Simulation summary

Formula, Symmetry, experiment, Method, Volume [Å³/atom]
Ag2Sr5O8, I4/mmm, -, r²SCAN, 15.0
TiPd2Pt, I4/mmm, -, r²SCAN, 14.9
K2ZnMo2O8·2H2O, P-1, -, r2SCAN+rVV10, 12.8
NaInTe2, I4/mcm, volume = 31.53 Å³/atom (diffraction), r2SCAN+rVV10, 30.8